Simulation summary

With LDA, we obtain for C₂ZnN₂S₂ (space group P2₁/c, no. 14) a me* of 0.88 m_0.
With LDA, we obtain for ZrGe₂O₆ (space group P3̄1m, no. 162) a cell volume per atom of 10.2 Å³/atom.
Calculations on YInO₃ (space group Pnma, no. 62) (biaxially strained by +1.5% in the (001) plane) with PBEsol yield a total energy per atom referenced to zero strain of 4.534 meV/atom and a mean in-plane stress σ∥ (positive = tensile) of 3.705 GPa.
With LDA, we obtain for ordered AgAlS₀.₅Te₁.₅ (space group C2, no. 5) (at p = 1.5 GPa) a computed band-gap energy of 1.22 eV.
Calculations on ordered AlAs₀.₈Sb₀.₂ (space group I4̄m2, no. 119) with r2SCAN (remark: without LO-TO splitting) yield a highest phonon wavenumber at q = 0 (without LO–TO splitting) of 384 cm^-1.
With LDA, we obtain for K2AlF6 (space group P-3m1) a DOS within ~0.2 eV of EF of 1.347 states/eV per atom.
Calculations on B1 InP with r2SCAN yield a cell volume per atom of 20.7 Å³/atom. When InP (F-43m) is measured, the volume is 25.41 Å³/atom (diffraction).
With LDA, we obtain for ordered RaFe₂As₀.₅P₁.₅ (space group Amm2, no. 38) a computed band-gap energy of 0.00 eV.
Calculations on beta-Sn (space group I4₁/amd, no. 141) (uniaxially strained by -2.4% along [100]) with TPSS yield a computed band-gap energy of 0.00 eV. In the lab, unstrained Sn (I41/amd) shows a band gap of 0 eV (a metal, no gap).
Calculations on BaRaCaSeO6 (space group F-43m) (on the lattice of BaRaCaTeO6) with r2SCAN yield a mean nearest-neighbour (NN) spacing of 2.133 Å and a ⟨dNN⟩ (Se site, 6-fold coordination) of 1.848 Å.
Calculations on SrMgSe₂ (space group R3̄m, no. 166) (biaxially strained by +1% in the (0001) plane) with vdW-DF3-opt1 yield a total energy per atom referenced to zero strain of 1.431 meV/atom and a mean in-plane stress σ∥ (positive = tensile) of 0.962 GPa.
Calculations on ordered KSbS₀.₅TeSe₀.₅ (space group P1, no. 1) with r2SCAN yield a me* of 0.40 m_0.
Calculations on V₃In (space group Pm3̄n, no. 223) with PBEsol+SOC yield a net spin moment of 0.18 μB/atom.
With HSE06, we obtain for LiCu₂Rh₃S₆ (space group R3̄, no. 148) a Γ-point frequency of the computational cell's topmost phonon branch of 364.5 cm^-1.
With SevenNet-0 (machine-learned potential), we obtain for ordered Mg₀.₂₅Cd₀.₅Zn₀.₂₅S (space group R3m, no. 160) a wavenumber of the lowest-lying optical phonon at the Brillouin zone centre (negative if imaginary) of 36.46 cm^-1.
With SCAN, we obtain for ordered Cs₀.₅Rb₀.₅H (space group R3m, no. 160) a computed minimum direct band gap of 3.050 eV.
Calculations on Pb₂MgSnTe₄ (space group P4mm, no. 99) with r2SCAN yield a cell volume per atom of 32.4 Å³/atom.
With rMS-RPBEl, we obtain for Ta2NbSi2 (space group P4/mbm) a computed band-gap energy of 0.00 eV.
Calculations on SrZnO2 (space group R-3m) with SevenNet-0 (machine-learned potential) yield an isotropic shear modulus μ (Hill approximation) of 14.18 GPa, a Hill-averaged Young's modulus of 38.89 GPa, a single-crystal elastic constant C11 of 67.62 GPa, a single-crystal elastic constant C12 of 26.65 GPa, a single-crystal elastic constant C13 of 36.95 GPa and a single-crystal elastic constant C33 of 151.4 GPa.
Calculations on Cu2ZnTiS2Se2 (space group Fmm2) with PET-OMat-S+D3(BJ) (machine-learned potential) (remark: without LO-TO splitting) yield a highest phonon wavenumber at q = 0 (without LO–TO splitting) of 405 cm^-1.
With r2SCAN, we obtain for Ti₂W₂N₃ (space group I4/mmm, no. 139) a 300 K lattice-scattering resistivity in the basal plane of 23.10 μΩ cm, a ρph(300 K) along c of 19.70 μΩ cm, an electron-phonon interaction constant lambda of 0.620 and an electronic mean free path ℓ at 300 K of 4.838 nm.
With optB88-vdW, we obtain for Mg₅Au (space group P4/mmm, no. 123) a cell volume per atom of 21.2 Å³/atom.
With r2SCAN, we obtain for YIn2AlN4 (space group Pm) a cell volume per atom of 14.7 Å³/atom.
Calculations on Na3H2At (space group I4/mmm) (+1% biaxial strain in the (001) plane) with HSE06+BSE yield a binding energy Eb of the lowest-energy direct exciton of 0.634 eV, a lowest bright exciton energy of 3.803 eV and a RI at 589 nm (incl. excitons) of 2.252.
With PBEsol, we obtain for In2AlGaAs2Sb2 (space group Pm) a Debye temperature from elastic constants of 248.9 K.
Calculations on DyPtSb (space group F4̄3m, no. 216) with r2SCAN yield a cell volume per atom of 23.9 Å³/atom.
With r2SCAN, we obtain for Ti₂Ge (space group I4/mcm, no. 140) an E_f of -0.62 eV/atom.
Calculations on MgY₂Rh (space group P4/mmm, no. 123) with r2SCAN yield a ρ × λ parallel to the c axis of 15.65 10⁻¹⁶ Ω m².
With PBEsol, we obtain for half-Heusler HfRhAs (space group F-43m) a me* of 0.18 m_0.
With SevenNet-0+D3(BJ) (machine-learned potential), we obtain for Li4BaSb2 (space group R-3m) an E_f of -0.83 eV/atom.
Calculations on Al₄GeAs₂Se (space group I4̄2m, no. 121) with AK13 (remark: doubtful) yield a hole conductivity effective mass (directional harmonic mean) of 0.394 m_0.
Calculations on C-type Lu₂Si₂O₇ (at p = 16 GPa) with r2SCAN-L yield a cell volume per atom of 11.4 Å³/atom. In the lab, Lu2Si2O7 (C2/m) at ambient pressure shows a volume of 12.51 Å³/atom (293 K, diffraction).